DFT results

r2SCAN+SOC predicts that tetragonal C4 Nb1 Ta5 in P4/m, no. 83 has a cell volume per atom of 12 Å^3/atom.
PBEsol predicts that hexagonal Cu1 La3 Se7 Sn1 in P63, no. 173 (biaxially strained by +1.2% in the (0001) plane) has a calculated minimum direct band gap of 1.304 eV.
In experiments on S1 Sc1 (Fm-3m), the volume is 17.23 Å³/atom (diffraction). HSE06 gives hexagonal S1 Sc1 in P63/mmc, no. 194 a cell volume per atom of 18 Å^3/atom.
PET-OMAD-S (machine-learned potential) predicts that orthorhombic Ag1 La1 Pt2 Zn2 in Cccm, no. 66 has a min. optical phonon freq. at Γ (imag. as negative) of -43.88 1/cm.
PBEsol predicts that rhombohedral H1 K1 Se1 in R3m, no. 160 has a second-order elastic constant C44 of 9.60 GPa, a GH of 5.50 GPa, a modulus of elasticity (Hill average) of 14.88 GPa, a Poisson's ratio (Voigt–Reuss–Hill average) of 0.352, a polycrystalline longitudinal sound velocity of 2.984 km/s and an isotropic aggregate VS of 1.426 km/s.
HSE06 gives TiTaRuAl in Pmmm an enthalpy of formation of -0.4 eV atom⁻¹.
PBEsol predicts that rhombohedral Cd5 S4 Se1 in R3m, no. 160 (remark: doubtful) has a one-third of the trace of the high-frequency dielectric tensor of 6.803 and a mean long-wavelength refractive index of 2.608.
CAM-B3LYP gives tetragonal Hf1 O8 Si1 Zr2 in I-42m, no. 121 a calculated band gap Eg of 9.1 eV.
r²SCAN predicts that zinc blende ZnSe (biaxially strained by +1% in the (110) plane) has an elastic strain energy of 1.627 meV atom⁻¹ and a mean in-plane stress (negative in compression) of 1.215 GPa.
SevenNet-l3i5 (machine-learned potential) predicts that monoclinic Hf2 N2 V1 Zr1 in Pm, no. 6 has a K0 of 195 GPa.
r²SCAN gives hexagonal C1 Mg1 N2 in P63/mmc, no. 194 (shear strain of +1.5% between the [1-100] and [11-20] directions) a min. optical phonon freq. at Γ (imag. as negative) of 35.17 1/cm, an average κL at room temperature of 22.08 W/(m K), a lattice contribution to the thermal conductivity normal to the c axis at room temperature of 22.83 W/(m K) and an average lattice thermal conductivity of the isotopically pure crystal at room temperature of 22.78 W/(m K).
r²SCAN gives monoclinic In2 N5 Sc2 Y1 in Cm, no. 8 (biaxially strained by +3% in the (001) plane) an elastic strain energy of 23.04 meV atom⁻¹ and a mean in-plane stress (negative in compression) of 9.084 GPa.
r²SCAN gives tetragonal Ga2 La1 Lu1 Zr1 in I-4m2, no. 119 an enthalpy of formation of -0.5 eV atom⁻¹.
r²SCAN gives Mo2RhNi in Pmmm a density of states N(E) averaged over approximately EF ± 0.2 eV of 0.731 states/eV per atom, an average Fermi velocity of 3.650 10⁵ m/s, a GH of 123.7 GPa, a modulus of elasticity (Hill average) of 322.2 GPa, a Poisson's ratio (Voigt–Reuss–Hill average) of 0.302 and a polycrystalline longitudinal sound velocity of 6.404 km/s.
r²SCAN gives tetragonal Cu1 Sr2 in I4/mcm, no. 140 (using the Sr2Au cell parameters) a density of states N(E) averaged over approximately EF ± 0.2 eV of 0.780 states/eV per atom, a direction-averaged Drude plasma frequency of 3.586 eV, an ωp (basal plane) of 3.485 eV, a c-axis Drude plasma frequency of 3.779 eV, a direction-averaged ρλ of 19.56 10⁻¹⁶ Ω m² and a ρλ figure of merit for basal-plane transport of 20.44 10⁻¹⁶ Ω m².
B3PW91 gives trigonal Ag1 Te2 Y1 in P-3m1, no. 164 a calculated band gap Eg of 1.7 eV.
sX-LDA gives CaIn2PbBr6 in R3 a calculated band gap Eg of 3.4 eV.
PBEsol0 predicts that cubic H1 K1 Pd2 in Fd-3m, no. 227 has a calculated minimum direct band gap of 2.100 eV.
WC gives RhPt5 in P4/mmm a density of states N(E) averaged over approximately EF ± 0.4 eV of 1.554 states/eV per atom.
HSE06 gives tetragonal La1 Pt2 Zn2 in P4/mmm, no. 123 a density of states N(E) averaged over approximately EF ± 0.2 eV of 0.389 states/eV per atom.
r2SCAN+D3(BJ) gives triclinic Hf1 O12 Sn3 Zn4 in P-1, no. 2 an effective mass of electrons of 0.25 mₑ.
PBEsol gives tetragonal Ag2 Al1 Y3 in P4/mmm, no. 123 a K0 of 73 GPa.
PBEsol gives monoclinic Br1 Cl1 Cs1 Hg1 I1 in P21/m, no. 11 an effective mass of electrons of 0.58 mₑ.
BLYP predicts that SrPdCuZn in R3m has an enthalpy of formation of -0.5 eV atom⁻¹.